r²SCAN gives ScZrAgIn intermetallic [F$\bar{4}$3m] a plasma frequency of 2.57 eV, a rms Fermi velocity of 3.37 ×10⁵ m/s, a resistivity times mean free path of 29.2 ×10⁻¹⁶ Ω m² and a spin polarisation of current of -63 %.
r²SCAN predicts that TiP$_{2}$S$_{6}$ [P4$_{2}$/m] has a volume of 23.4 Å³ per atom. Experimentally, TiP2S6 (Fdd2) has a volume of 24.13 Å³/atom (diffraction).
r²SCAN+rVV10 gives C$_{3}$H$_{16}$As$_{2}$N$_{2}$O$_{8}$ [C2/c] a formation energy of -0.75 eV per atom.
r²SCAN predicts that Ba$_{2}$Pd$_{2}$Cu$_{15}$ intermetallic [R$\bar{3}$m] has a formation energy of -0.02 eV per atom.
r²SCAN + spin-orbit coupling predicts that Na$_{4}$P$_{4}$O$_{8}$N$_{4}$H$_{4}$·2H$_{2}$O [C2/c] has a valence spin splitting of 0.00 meV, a valence spin splitting coefficient α of 0.00 eV Å, a conduction spin splitting of 0.00 meV and a conduction spin splitting coefficient α of 0.00 eV Å.
r²SCAN predicts that scandium aluminum boride (Sc$_{3}$Al$_{2}$B$_{2}$) [Cmmm] has a resistivity times mean free path along worst axis of 73.4 ×10⁻¹⁶ Ω m².
r²SCAN+rVV10 shifted to the HSE06 gap gives NbH10C4OS2Cl3 [P1] an onset of direct absorption at 1 per μm of 3.25 eV, a theoretical onset above band gap of 0.09 eV, an onset of direct absorption at 10 per μm of 3.84 eV, a direct absorption at 589 nm of 0.00 per μm and an efficiency of an ideal solar cell 0.5 μm thick by direct absorption of 1.2 %.
r²SCAN predicts that MgCaSi$_{2}$P$_{4}$ [I$\bar{4}$] (remark: elastically unstable) has an elastic constant (C16) of -1.0 GPa.
r²SCAN predicts that KCo$_{2}$In$_{9}$ intermetallic [P6/mmm] has a permittivity at 633 nm (ε1) of -3.2 and a permittivity at 633 nm (ε2) of 33.
r²SCAN predicts that NbFe$_{4}$Ru intermetallic [F$\bar{4}$3m] has an interband ε2 (3 eV) of 18 and an interband ε2 (5 eV) of 9.8.
r²SCAN gives CaNi$_{2}$Cu intermetallic [R3m] a colour CIELAB (L*) of 79, a colour CIELAB (a*) of 0.00, a colour CIELAB (b*) of 0.00 and a colour CIELAB (C*) of 1.
r²SCAN+rVV10 gives lithium thallium thorium selenide (LiTlThSe$_{3}$) [Cmcm] a mean electron effective mass of 0.82 electron masses.
r²SCAN gives MgMn4P2 [Cmmm] a colour CIELAB (L*) of 73, a colour CIELAB (a*) of 6, a colour CIELAB (b*) of 4 and a colour CIELAB (C*) of 7.
r²SCAN+rVV10 gives Ba4TeAt4 [C2/m] a mean Bader charge (Ba) of 1.25 e, a mean Bader charge (Te) of -1.65 e and a mean Bader charge (At) of -0.84 e.
r²SCAN gives Y$_{4}$MgIn$_{3}$ intermetallic [I4/mmm] a states at the Fermi level of 0.53 per eV per atom.
r²SCAN gives filled skutterudite Co$_{4}$LaP$_{12}$ an interband ε2 (0.5 eV) of 70, an interband ε2 (0.75 eV) of 34, an interband ε2 (1 eV) of 9.5, an interband ε2 (1.25 eV) of 8.0, an interband ε2 (1.5 eV) of 5.6 and an interband ε2 (2 eV) of 7.2.
r²SCAN predicts that La3Ru2Ga4 [C2/m] has an electrons per atom (filled shells, Ga 4s) of 1.1, a band centre from the Fermi level (filled shells, Ga 4s) of -6.38 eV, an electrons per atom (filled shells, Ga 4p) of 2.0 and a band centre from the Fermi level (filled shells, Ga 4p) of -2.14 eV.
r²SCAN+U predicts that strontium manganese tin oxide (Sr$_{3}$MnSnO$_{7}$) [I4mm] has a volume of 13.2 Å³ per atom.
r²SCAN gives Ba4Pd2Pt [I-42d] a permittivity at 633 nm (ε1) of -0.19 and a permittivity at 633 nm (ε2) of 10.
HSE predicts that MgBiAtO$_{6}$ [P312] has a theoretical least direct gap of 1.21 eV, a theoretical band gap with spin-orbit coupling of 0.94 eV and a theoretical least direct gap with spin-orbit coupling of 0.99 eV.
r²SCAN gives zirconium chromium arsenide (ZrCrAs$_{2}$) [P$\bar{3}$m1] an elastic constant (C11) of 172 GPa, an elastic constant (C12) of 64.1 GPa, an elastic constant (C13) of 73.5 GPa, an elastic constant (C33) of 194 GPa, an elastic constant (C44) of 103 GPa and an elastic constant (C14) of -1.6 GPa.
r²SCAN predicts that BaMg$_{4}$AgIn$_{2}$ intermetallic [R$\bar{3}$m] has a mean Bader charge (Ba) of 1.10 e, a mean Bader charge (Mg) of 1.30 e, a mean Bader charge (Ag) of -2.07 e and a mean Bader charge (In) of -2.11 e.
r²SCAN predicts that uranium copper phosphide (UCuP$_{2}$) [I4/mmm] has an absorption of a small sphere in water (400 to 700 nm) of 13 μm²/μm³ and an absorption of a small sphere in water (700 to 1350 nm) of 4.9 μm²/μm³.
r²SCAN+rVV10 predicts that lanthanum gallium antimonide (LaGaSb$_{2}$) [P6/mmm] has a width of hyperbolic range of 0.00 eV and a mean interband ε2 from 800 to 2500 nm of 38.